Calculated properties

We ran TPSS on Y2HgP2Br2 (R3m) (remark: doubtful) and found that its density of states within about 0.4 eV of the Fermi level is 0.141 states/eV per atom. When SnPtS4 (P2/m) (-2.25% (001) biaxial strain) is calculated with DFT-r2SCAN, the theoretical band gap is 0.74 eV. When Gd2SiMoO8 (I-4) (+1.5% biaxial strain parallel to (001), zero out-of-plane strain) is calculated with DFT-PBEsol, the magnetic moment is 1.17 μB per atom. We ran DFT-r2SCAN on TiWO5 (Pmn21) and found that its theoretical smallest direct gap is 2.143 eV. When RhPt2 (P-3m1) is calculated with r²SCAN+rVV10 (remark: doubtful: it includes the strain energy of another functional's geometry), the formation energy is 0.00 eV per atom. When Li4GeCO6 (C2) is calculated with DFT-PBEsol, the volume is 9.8 Å³ per atom. When Si5CGe4 (Imm2) is calculated with DFT-PBE (remark: doubtful: it includes the strain energy of another functional's geometry), the formation energy is 0.15 eV per atom. We ran DFT-PBEsol on CoPt3Ni4Si8 (Cm) (uniaxial [001] strain of -1%) and found that its lattice constant a is 10.53 Å, its lattice constant b is 6.868 Å, its lattice constant c is 5.706 Å, its density is 8.885 g/cm³, its mean distance to the nearest neighbour is 2.299 Å and its shortest distance from Pt to its first shell of neighbours is 2.401 Å. When GaAl4P5 (Imm2) is calculated with DFT (LDA), the lowest optical phonon at the zone centre (negative if imaginary) is 89.38 cm⁻¹. We ran SevenNet-0 (machine-learned potential) on In2PSb (P3m1) and found that its volume is 31.4 Å³ per atom. When α-MoSi2 (I4/mmm) is calculated with SCAN, the density of states within about 0.2 eV of the Fermi level is 0.063 states/eV per atom and the energy relative to the P6222 structure is -36.82 meV/atom. When antifluorite Mg2Sn (Fm-3m) (at 6 gigapascals) is calculated with DFT (LDA), the volume is 22.5 Å³ per atom. In experiments on Mg2Sn (Fm-3m) at ambient pressure, the volume is 25.80 Å³/atom (diffraction). When B4N3P (Cm) is calculated with PET-OMat-S (machine-learned potential) (remark: without LO-TO splitting), the highest zone-center phonon is 1079 cm⁻¹. When Ta2O5 (I4/mmm) is calculated with DFT-PBEsol, the theoretical band gap is 1.61 eV. Experimentally, Ta2O5 (phase not stated) has a band gap of 4.0 eV (n-type). We ran DFT-r2SCAN on MgZn7S6Se2 (P3m1) (+3% (0001) biaxial strain) and found that its lattice constant a is 3.997 Å, its lattice constant c is 24.92 Å, its density is 4.009 g/cm³, its mean distance to the nearest neighbour is 2.372 Å, its shortest distance from Zn to its first shell of neighbours is 2.334 Å and its longest distance from Zn to its first shell of neighbours is 2.459 Å. When MnRuNiGe (F-43m) is calculated with DFT-PBEsol, the density is 9.493 g/cm³, the mean distance to the nearest neighbour is 2.537 Å, the lattice constant a is 5.858 Å and the mean distance from the Ru site to its 8 nearest neighbours is 2.537 Å. When HfGeO4 (P-421m) is calculated with WC, the electron effective mass is 0.42 electron masses. When TaNbN2 (P3m1) (using the TaWN2 cell parameters) is calculated with DFT-r2SCAN, the theoretical band gap is 0.00 eV. We ran WC on NbVO5 (Cm) and found that its theoretical band gap is 1.53 eV. We ran DFT-PBEsol on HfTiO4 (P-4m2) and found that its lattice constant a is 3.467 Å, its lattice constant c is 5.112 Å, its density is 7.846 g/cm³, its mean distance to the nearest neighbour is 1.977 Å and its shortest distance from Ti to another atom is 1.953 Å. As measured, HfTiO4 (Pbcn) has a density of 7.21 g/cm³. We ran DFT-PBEsol on SnGe3 (R3m) (+1% (0001) biaxial strain) and found that its volume is 26.1 Å³ per atom. When In4Al2N5P (Cm) (+2.4% biaxial strain in the (001) plane) is calculated with DFT-PBEsol, the longest distance from In to its first shell of neighbours is 2.443 Å and the strain normal to the (001) plane is -1.673 %. We ran DFT-PBE on Ti2TaNi2PdGe3 (Amm2) (remark: doubtful: the average over energy may be far from the value at the Fermi level itself, and can even change the other way) and found that its density of states within about 0.2 eV of the Fermi level is 0.528 states/eV per atom. When a sheet of GaAlO3 is calculated with DFT-PBEsol, the theoretical smallest direct gap is 2.254 eV. We ran AM05 on TlYS2 (R-3m) and found that its theoretical smallest direct gap is 2.468 eV. When wurtzite SiGe (P63mc) is calculated with DFT-PBE, the formation energy is 0.04 eV per atom. When Pb3Ti2SnO9 (Pm) (uniaxial [010] strain of -1.6%) is calculated with MACE-MPA-0 (machine-learned potential), the energy relative to the unstrained cell is 1.337 meV/atom and the uniaxial stress, positive in tension is -1.797 GPa. When Pt2GeSi (Pmma) is calculated with DFT-PBEsol, the theoretical band gap is 0.00 eV. We ran optB88-vdW on Hf5S6Se4 (P3m1) (remark: doubtful: the gap is so narrow that the bands may be crossed or inverted) and found that its theoretical band gap is 0.13 eV. In the lab, HfS1.2Se0.8 (alloy, CdI2-type layered hexagonal, P-3m1) shows a band gap of 1.66 eV (300 K, optical absorption). We ran PET-MAD-S 1.6 (machine-learned potential) on Sc2AlInN4 (Imma) (Imma ordering, 62% unlike pairs) and found that its bulk modulus is 207 GPa. When In2Si2O7 (C2/m) (+2.25% (100) biaxial strain) is calculated with DFT-r2SCAN, the theoretical band gap is 3.05 eV. We ran DFT-PBEsol on Sn2Zn2S3Se (P3m1) (using the Hg2Zn2S3Se cell parameters) and found that its mean distance to the nearest neighbour is 2.402 Å and its mean distance from the Sn site to its 4 nearest neighbours is 2.698 Å.